Simulation summary

Q: What does r²SCAN give for cubic Ti4TaIr3 (space group Im-3m)?
A: The bulk elastic modulus is 224 GPa.

Task: estimate the r2SCAN+U result for SrCu23O24 (space group P-1).
Answer: bulk elastic modulus 110 GPa

Task: estimate the r2SCAN+rVV10 result for monoclinic Cu8Al3 (space group C2/m).
Answer: bulk elastic modulus 155 GPa

Task: estimate the GGA-PBEsol result for orthorhombic YTa2N4 (space group Cmcm).
Answer: bulk elastic modulus 267 GPa

Task: estimate the r2SCAN+rVV10 result for scheelite-type BaMoO4 (space group I41/a).
Answer: bulk elastic modulus 68 GPa
In experiments on it, the bulk modulus is 56 GPa (scheelite, high-pressure synchrotron powder X-ray diffraction).

Task: estimate the r²SCAN result for monoclinic Sr4Al2O6(O2) (space group P2_1/c).
Answer: bulk elastic modulus 81 GPa

Q: What does r²SCAN give for tetragonal TiTa2 (space group P4_2/mnm)?
A: The bulk elastic modulus is 174 GPa.

Q: What does r2SCAN+rVV10 give for monoclinic Sc5O7 (space group C2/m)?
A: The bulk elastic modulus is 161 GPa.